| crystal | space group | case | method | remark | result | expt. |
|---|---|---|---|---|---|---|
| Nb-Ni-Cu-Al compound NbNiCuAl | F-43m | (110) face, 4.2 Å film | r2SCAN | - | DOS within ~0.2 eV of E_F 0.972 states/eV per atom | - |
| SbAlTe3 | P21/m | (010) face, 8.1 Å film | SCAN | - | E_vac − E_VBM 5.47 eV | - |
| Ba-Sr-Ca compound Ba7Sr4Ca | P-3m1 | - | PBEsol | - | B_0 11 GPa | - |
| ordered Ga0.5Al0.5P | C2 | Ga-site Pb (site 3 of 3), 1 in 9 | PBEsol | - | substitution energy 2.17 eV | - |
| Ca2ScRh7P3 | I-4m2 | - | r2SCAN | - | cell parameter a 4.004 angstrom; lattice parameter c 26.16 angstrom | - |
| In3Se | R-3m | - | SevenNet-l3i5 (machine-learned potential) | doubtful: it relaxed to a cell whose proportions differ from the given one's by over 8% | mean atomic volume 27.9 Å³ per atom | - |
| Sr-Rh-Ga compound Sr2RhGa | R3m | (11-20) face, 4.3 Å film | r2SCAN | - | average nearest-neighbor distance ⟨d_NN⟩ 2.669 angstrom; film thickness measured between the outermost atomic centers 3.000 angstrom; smallest interatomic separation 2.388 angstrom | - |
| 2H-barium nickelate | - | (11-20) face, 11.2 Å film | r2SCAN+rVV10 | - | surface energy 1.20 J/m2 | - |
| double perovskite Ba2CoWO6 | - | - | HSEsol | - | largest on-site spin moment 2.721 Bohr magnetons | ordered moment 2 μB (cubic double perovskite, rock-salt ordered, powder, for Co, 2 K, neutron diffraction) |
| Au-Sn-Bi compound Au2SnBi | Pmmn | - | vdW-DF3-opt1 | - | calculated bandgap 0.00 eV | - |
| Be2Zn3SSe4 | Cm | neutral S self-interstitial, 30-atom cell, from the pure elements | PBEsol | - | ΔE_f 1.33 eV | - |
| Zr6C3O2 | C2/m | - | SCAN+rVV10 | - | DOS within ~0.4 eV of E_F 0.288 states/eV per atom | - |